CsTlRuF6 (space group #216)
functional: DFT-r2SCAN
lattice parameter a: 8.788 Å
density ρ: 5.405 g/cm³
average nearest-neighbour interatomic distance: 2.196 Å

sodium bismuth titanate (space group #12)
functional: DFT-HSE06
lattice parameter a: 10.80 Å
unit-cell edge length b: 5.403 Å
lattice constant c: 5.645 Å
density ρ: 4.596 g/cm³
average nearest-neighbour interatomic distance: 1.930 Å
β angle of the conventional unit cell: 111.7 degrees
experiment: Na0.5Bi0.5TiO3 (alloy, rhombohedral perovskite, R3c): density 6.01 g/cm³ (ceramic, X-ray density, powder XRD Rietveld)

ordered Hf0.5Zr0.5N (space group #12), -0.5% biaxial strain in the (001) plane
functional: DFT-r2SCAN
lattice parameter a: 13.95 Å
unit-cell edge length b: 3.196 Å
lattice constant c: 6.470 Å
density ρ: 10.55 g/cm³
average nearest-neighbour interatomic distance: 2.236 Å
shortest N nearest-neighbour distance: 2.214 Å

Au8In (space group #139)
functional: DFT-r2SCAN
lattice parameter a: 8.769 Å
lattice constant c: 4.198 Å
density ρ: 17.39 g/cm³
average nearest-neighbour interatomic distance: 2.922 Å
shortest In nearest-neighbour distance: 2.924 Å
distance from indium to the furthest atom in its first coordination sphere: 2.946 Å

Sr3MgFe2O9 (space group #164), -4.5% biaxial strain in the (0001) plane
functional: DFT-r2SCAN
lattice parameter a: 5.173 Å
lattice constant c: 6.863 Å
density ρ: 5.667 g/cm³
average nearest-neighbour interatomic distance: 1.973 Å
shortest Fe nearest-neighbour distance: 1.771 Å
distance from iron to the furthest atom in its first coordination sphere: 1.897 Å

Ir5Co7 (space group P3m1)
functional: DFT-PBEsol
remark: not the ground state
lattice parameter a: 2.627 Å
lattice constant c: 24.50 Å
density ρ: 15.58 g/cm³
average nearest-neighbour interatomic distance: 2.503 Å

TiTaNbMo6 (space group #149), -1.5% biaxial strain in the (0001) plane
functional: DFT-r2SCAN
lattice parameter a: 7.622 Å
lattice constant c: 2.859 Å
density ρ: 10.36 g/cm³
average nearest-neighbour interatomic distance: 2.694 Å
shortest Mo nearest-neighbour distance: 2.679 Å
distance from molybdenum to the furthest atom in its first coordination sphere: 2.859 Å

N2SeS2O2 (space group C2/c)
functional: r2SCAN+D3(BJ)
lattice parameter a: 16.09 Å
unit-cell edge length b: 4.420 Å
lattice constant c: 6.920 Å
density ρ: 2.770 g/cm³
average nearest-neighbour interatomic distance: 1.533 Å
β angle of the conventional unit cell: 98.17 degrees

RuFeP4 (space group #10), -1% biaxial strain in the (001) plane
functional: DFT-HSE06
lattice parameter a: 4.939 Å
unit-cell edge length b: 2.754 Å
lattice constant c: 5.771 Å
density ρ: 5.940 g/cm³
average nearest-neighbour interatomic distance: 2.230 Å
shortest Fe nearest-neighbour distance: 2.232 Å

Kr (space group Im-3m)
functional: HSE06+D3
lattice parameter a: 4.836 Å
density ρ: 2.461 g/cm³
average nearest-neighbour interatomic distance: 4.188 Å
experiment: Kr (solid, Fm-3m): density 2.801 g/cm³ (solid at melting point)

silver tetrachloroaurate (space group #12), +4.5% uniaxial strain along [001]
functional: HSE06+D3
lattice parameter a: 7.375 Å
unit-cell edge length b: 6.878 Å
lattice constant c: 7.859 Å
density ρ: 4.351 g/cm³
average nearest-neighbour interatomic distance: 2.342 Å
shortest Ag nearest-neighbour distance: 2.628 Å

TiMnO4 (space group #14), +2% biaxial strain in the (001) plane
functional: DFT-r2SCAN
lattice parameter a: 5.470 Å
unit-cell edge length b: 4.599 Å
lattice constant c: 5.306 Å
density ρ: 4.574 g/cm³
average nearest-neighbour interatomic distance: 1.900 Å
shortest Mn nearest-neighbour distance: 1.888 Å

Ag2InSeS2 (space group #9), +3% biaxial strain in the (001) plane
functional: DFT-r2SCAN
lattice parameter a: 7.406 Å
unit-cell edge length b: 12.90 Å
lattice constant c: 6.944 Å
density ρ: 5.117 g/cm³
average nearest-neighbour interatomic distance: 2.511 Å
shortest Ag nearest-neighbour distance: 2.483 Å

1T-niobium disulfide, -1.5% uniaxial strain along [0001]
functional: r2SCAN+D3(BJ)
lattice parameter a: 3.369 Å
lattice constant c: 5.777 Å
density ρ: 4.593 g/cm³
average nearest-neighbour interatomic distance: 2.470 Å
shortest Nb nearest-neighbour distance: 2.470 Å
distance from niobium to the furthest atom in its first coordination sphere: 2.470 Å
experiment: NbS2 (P-3m1): a = 3.42, c = 5.938 Å (film, 293 K, synchrotron powder XRD); unstrained NbS2 (R3m): density 4.54 g/cm³

RbKNaCuF6 (space group F-43m)
functional: DFT-r2SCAN
lattice parameter a: 8.266 Å
density ρ: 3.823 g/cm³
average nearest-neighbour interatomic distance: 2.139 Å

RbCuMnTe2 (space group #119), +2.4% uniaxial strain along [001]
functional: DFT-HSE06
lattice parameter a: 4.392 Å
lattice constant c: 15.80 Å
density ρ: 5.003 g/cm³
average nearest-neighbour interatomic distance: 2.970 Å
shortest Mn nearest-neighbour distance: 2.746 Å
distance from manganese to the furthest atom in its first coordination sphere: 3.106 Å